crystal; space group; case; experiment; functional; result
Au7Zn; Fm-3m; -; -; HSE06 hybrid DFT; density of states N(E) averaged over approximately EF ± 0.2 eV 0.257 states/eV per atom
WNb2C3; Amm2, No. 38; -; -; r2SCAN meta-GGA; "density of states N(E) averaged over approximately EF ± 0.2 eV 0.565 states/eV per atom; polarization-averaged intraband plasma energy 4.086 eV; direction-averaged resistivity scaling figure of merit (ρ0λ) 11.56 10⁻¹⁶ Ω m²"
SrMnGe; P4/nmm; -2% uniaxial strain along [001]; unstrained SrMnGe (P4/nmm): ordered moment 3.29 μB (powder, for Mn, neutron diffraction); AM05; "density of states N(E) averaged over approximately EF ± 0.2 eV 0.658 states/eV per atom; spin polarization near the Fermi level -35.05 %; largest local magnetic moment (spin contribution) 2.239 μB"
La4O; Pm-3m; -2.4% biaxial strain in the (110) plane; -; HISS; "density of states N(E) averaged over approximately EF ± 0.2 eV 0.936 states/eV per atom; strain energy 8.804 meV per atom; ⟨σ∥⟩ (tension positive) -2.223 GPa"
LaPt2Al2; P4/mmm; on the lattice of LaPt2Zn2; -; vdW-DF3-opt2; density of states N(E) averaged over approximately EF ± 0.2 eV 0.604 states/eV per atom
ZrTa3Al2C2; P3m1, No. 156; -; -; r2SCAN+rVV10; density of states N(E) averaged over approximately EF ± 0.2 eV 0.320 states/eV per atom
MnFeAl; P4/nmm, No. 129; -; -; vdW-DF; "density of states N(E) averaged over approximately EF ± 0.2 eV 0.872 states/eV per atom; spin polarization near the Fermi level 22.52 %; largest local magnetic moment (spin contribution) 1.805 μB"
LiMoOsAl; F-43m, No. 216; +2.4% biaxial strain in the (001) plane, other dimensions held; -; DFT (PBEsol); "density of states N(E) averaged over approximately EF ± 0.2 eV 0.134 states/eV per atom; strain energy 20.45 meV per atom; ⟨σ∥⟩ (tension positive) 9.519 GPa"
Zr2Ir3Cd2; R-3m, No. 166; -; -; DFT (PBEsol); density of states N(E) averaged over approximately EF ± 0.2 eV 0.501 states/eV per atom
SrCu2O3; Cmmm, No. 65; -; -; vdW-DF3-opt1; density of states N(E) averaged over approximately EF ± 0.2 eV 0.311 states/eV per atom
HfNbCN; I4_1md, No. 109; -; -; HSE06 hybrid DFT; density of states N(E) averaged over approximately EF ± 0.2 eV 0.234 states/eV per atom
Ba2PtCu; R3m; -; -; rSCAN; "density of states N(E) averaged over approximately EF ± 0.2 eV 0.863 states/eV per atom; mean Fermi velocity ⟨vF⟩ 3.360 10⁵ m/s"